First-principles data

Task: estimate the PBE result for Hg3S2Se (P-3m1).
Answer: mean atomic volume 23 Å3/atom

Q: What does WC give for ruthenium(IV) oxide (RuO2) (P42/mnm) (remark: without LO-TO splitting)?
A: The maximum zone-center phonon frequency (no LO-TO splitting) is 725 cm^-1.
Experimentally, RuO2 (P42/mnm) has a highest zone-centre phonon of 715 cm⁻¹ (rutile, B2g, highest of Raman-active modes only, Raman scattering).

Q: What does r²SCAN give for Ag7MnAs4 (P-42m) (P = 1 GPa)?
A: The net magnetic moment μ is 0.3 μB/atom.

Task: estimate the PBEsol result for IrNi3Ge2Si2 (Pm) (P = 3 GPa).
Answer: N(E) within ~0.2 eV of E_F 0.288 states/eV per atom

Q: What does PBE give for Co6Ge4C (P63/mmc)?
A: The computed k-mesh bandgap (can be wider than the actual bandgap, values under 0.1 eV given as 0) is 0.00 eV.

Q: What does vdW-DF-cx give for W5Mo2C7 (Cm) (+3.6% axial strain in the [001] direction)?
A: The computed VBM–CBM gap is 0.0 eV.

Task: estimate the LAK result for Ti8CN3 (P2/m) (P = 9 GPa).
Answer: N(E) within ~0.4 eV of E_F 0.446 states/eV per atom

Task: estimate the r²SCAN result for ordered Ta0.2Nb0.8N (P-6m2) (ε_biax = +2.4% in the (11-20) plane).
Answer: lattice strain perpendicular to the (11-20) planes -1.173 %

Q: What does PET-OMat-S (machine-learned potential) give for Li4Nb3Mn3Te2O16 (Cm) (+1.2% axial strain in the [010] direction) (remark: not the ground state)?
A: The elastic strain energy is 0.779 meV atom⁻¹ and the uniaxial stress σ (positive in tension) is 1.605 GPa.

Task: estimate the PW91 result for LaZnPO (P4/nmm) (remark: without LO-TO splitting).
Answer: maximum zone-center phonon frequency (no LO-TO splitting) 458 cm^-1

Task: estimate the PBE result for FeB-type titanium monosilicide (+2% axial strain in the [001] direction).
Answer: lattice parameter a 6.503 angstrom, b-axis length 3.635 angstrom, unit cell dimension c 5.109 angstrom, volumetric mass density 4.178 g/cm^3, ⟨d_NN⟩ 2.498 angstrom and shortest Ti–neighbor distance in the first coordination shell 2.581 angstrom
Experimentally, TiSi (Pnma) has a = 6.55, b = 3.64, c = 4.99 Å (published cell of synthetic TiSi, on the paper's own axes). Experimentally, unstrained TiSi (orthorhombic, Pnma) has a density of 4.32 g/cm³ (theoretical density).

Task: estimate the revPBE+D3(BJ) result for CuAu-ordered Ga0.5In0.5Sb.
Answer: computed VBM–CBM gap 0.0 eV
Experimentally, Ga0.5In0.5Sb (alloy, F-43m) has a band gap of 0.34 eV.

Task: estimate the PBEsol result for Hg2FI (I4mm).
Answer: E_form -0.7 eV atom⁻¹

Q: What does GW (G0W0@PBE) give for BN (P-6m2) (+3% biaxial strain in the (0001) plane)?
A: The computed VBM–CBM gap is 5.7 eV.
Experiment gives unstrained BN (P-6m2) an optical gap of 6.04 eV (deep-UV cryogenic micro-photoluminescence of the exciton).

Q: What does PBE give for YVO3 (Pm-3m) (remark: not the ground state)?
A: The N(E) within ~0.2 eV of E_F is 0.653 states/eV per atom, the DOS spin polarization near E_F is 45.23 %, the maximum local spin moment is 0.756 μB, the polycrystalline shear modulus in the Voigt-Reuss-Hill approximation is 49.92 GPa, the VRH-averaged elastic modulus E is 133.5 GPa and the elastic modulus C11 is 221.4 GPa.
In the lab, YVO3 (phase not stated) shows an ordered moment of 1 μB (for V, C-type phase between 77 and 116 K, noncollinear, neutron scattering).

Task: estimate the SevenNet-0 (machine-learned potential) result for ordered Cd0.5Zn2.5Sb2 (P-42m).
Answer: E_form 0.1 eV atom⁻¹